First-principles data

MgTiGa6 (P4/mmm) by DFT-PBEsol → volume 16.2 Å³/atom
trigonal Zn2MgF6 (#162), external pressure of 4 GPa by WC → computed band gap 4.56 eV
cubic PbSiO3 (#221) by DFT (r2SCAN) → volume 10.2 Å³/atom [experimental value: PbSiO3 (P2/c): volume 14.93 Å³/atom (diffraction)]
orthorhombic Al2In2P3Sb (#25), at the lattice parameters of In2Al2P3As by rev-vdW-DF2 → computed smallest direct gap 0.484 eV
Rh4As4Se3S (Cm) by DFT-PBEsol → formation energy -0.60 eV/atom
Ta2CoRu5 (I4/mmm) by SevenNet-0 (machine-learned potential) → formation energy -0.18 eV/atom
monoclinic AuSb (#11) by DFT-PBEsol → bulk modulus 104 GPa
CsSiS3 (P-1), -1.5% uniaxial strain along [100] by DFT (r2SCAN) → longest distance from S to its first shell of neighbours 2.374 Å, mean transverse strain 0.550 %
gray Se, external pressure of 4 GPa by r2SCAN+rVV10 → computed smallest direct gap 0.579 eV [experimental value: Se (P3221) at ambient pressure: smallest direct gap 1.95 eV (at an unstated temperature)]
triclinic VNaOBr3Cl (#1) by rVV10 (remark: doubtful) → hole mass (harmonic mean over directions) 1.701 m_e
monoclinic Mg3CaSe4 (#8), external pressure of 2 GPa by TM → volume 25.0 Å³/atom
Bi2ScAlO6 (R3) by DFT (r2SCAN) → highest zone-centre vibration of the computed cell 714.3 cm⁻¹, energy of mixing from BiAlO3 and BiScO3 in the R3c structure 8.499 meV/atom
LaYSeS (R3m) by DFT-PBEsol → elastic constant C13 75.27 GPa, elastic constant C33 117.3 GPa, elastic constant C44 70.22 GPa, Drude plasma energy (mean over directions) 3.958 eV, Drude plasma energy (in the basal plane) 4.426 eV, Drude plasma energy (along c) 2.797 eV
tetragonal Bi3Sr4Rb3KAs (#107) by optPBE-vdW → volume 45.6 Å³/atom
Ag2InGaSe2Te2 (C2), +1% biaxial strain in the (001) plane by DFT-PBEsol → lowest optical phonon at the zone centre (negative if imaginary) 26.41 cm⁻¹
SmOsGe3 (I4mm), on the lattice of LaOsGe3 by optB88-vdW+U → density of states within about 0.2 eV of the Fermi level 0.948 states/eV per atom, spin polarisation near the Fermi level 48.98 %, largest spin moment on one atom 5.623 μB
orthorhombic Ag2Na4Br5Cl (#65) by hybrid DFT (HSE06) (remark: doubtful: it includes the strain energy of another functional's geometry) → energy of mixing from Na2AgCl3 and Na2AgBr3 in the I4/mmm structure 8.722 meV/atom
rutile SnO2 (P42/mnm), +2.4% uniaxial strain along [100] by optB88-vdW → volume 12.8 Å³/atom [experimental value: unstrained SnO2 (P42/mnm): volume 11.92 Å³/atom (diffraction)]
orthorhombic AlGaBSb3 (#20) by DFT (r2SCAN) → hole mass (harmonic mean over directions) 0.153 m_e
triclinic H2GaBr5 (#1) by rev-vdW-DF2 (remark: doubtful) → hole mass (harmonic mean over directions) 1.399 m_e
tetragonal ZnHg2Cd2S5 (#119), biaxially strained by -1.5% in the (001) plane by Stillinger-Weber (force field) (remark: without LO-TO splitting) → highest zone-center phonon 437 cm-1
cubic Lu2SrS4 (#227) by DFT (r2SCAN) (remark: doubtful) → hole mass (harmonic mean over directions) 1.071 m_e
YCu2Al3 (P6/mmm) by HISS → volume 16.6 Å³/atom
tetragonal InRhHf4 (#123) by r2SCAN+rVV10 → density of states within about 0.2 eV of the Fermi level 0.602 states/eV per atom